Calculated properties

1T-LiTiS2 (P-3m1); PBE; net moment 0.00 μB/atom
ReCo₂Pd₂ (No. 194); r2SCAN; volume 13.4 Å³/atom
PbSnO₃ (lead metastannate) (No. 74); HSE06; calculated band gap 2.90 eV; vs experiment: PbSnO3 (Fd-3m): band gap 2.8 eV (powder, UV-vis diffuse reflectance)
HfTaSe (No. 123); r2SCAN+rVV10; net moment 0.00 μB/atom
AgTaI₆ (No. 15); r2SCAN+rVV10; volume 37.9 Å³/atom
Zr₂InC MAX phase (No. 194); r2SCAN; density 6.98 g/cm³; cohesive energy 6.18 eV/atom; states at Fermi level 0.26 per eV per atom; vs experiment: density 7.1 g/cm³ (theoretical density from lattice parameters)
CsAuO₂ (No. 63); DD-r2SCANH with spin-orbit coupling; excess of the least direct gap over the band gap by DD-r2SCANH 0.35 eV
CrH₃TeO₆ (No. 146); r2SCAN; density 4.71 g/cm³; energy above competing phases 77 meV/atom; cohesive energy 4.01 eV/atom
cubic VFeSb; PBE; bulk modulus 161 GPa
MgMnS2 (P2221); r2SCAN; largest atomic moment 4.32 μB; magnetisation 0.00 T; lead of parallel spins over the best other order -112 meV per magnetic atom
Rb2IBr (R-3m); G0W0 with spin-orbit coupling; calculated band gap 6.26 eV
Cs₂CaScI₆ (No. 187); r2SCAN; volume 44.3 Å³/atom
Mn₂CrTi₂N₅ (No. 160); r2SCAN+rVV10; energy of formation -1.20 eV/atom
FeReO4 (Immm); r2SCAN; calculated band gap 0.00 eV
FeNiBe₄ (No. 123), NSP calculation; r2SCAN; volume 8.4 Å³/atom
KMnH₃ (No. 194); HSE06; calculated least direct gap 2.41 eV; density 2.09 g/cm³
Mg₂Ni₄PtO₈ (No. 139); r2SCAN+U; density 6.73 g/cm³; energy above competing phases 12 meV/atom
rock salt calcia; r2SCAN+rVV10; energy of formation -3.28 eV/atom; vs experiment: formation enthalpy -635 kJ/mol (298 K, Kubaschewski thermochemical tables)
CaBi₂S₄ (No. 166); r2SCAN+rVV10; calculated band gap 1.53 eV
La₂Al₃I₁₂Br₃ (No. 155); HSE06; calculated band gap 4.27 eV
Ba₄Nb₂O₉ (No. 164); HSE06; energy of formation -2.94 eV/atom
K₂Fe₆O₁₁ (No. 1); r2SCAN+U; net moment 0.00 μB/atom
Ba₂MgBiSb (No. 36); HSE06; volume 39.5 Å³/atom
RbGaBr4 (I41/a); G₀W₀@r2SCAN; calculated excess of the least direct gap over the band gap by G0W0, before the exciton 0.00 eV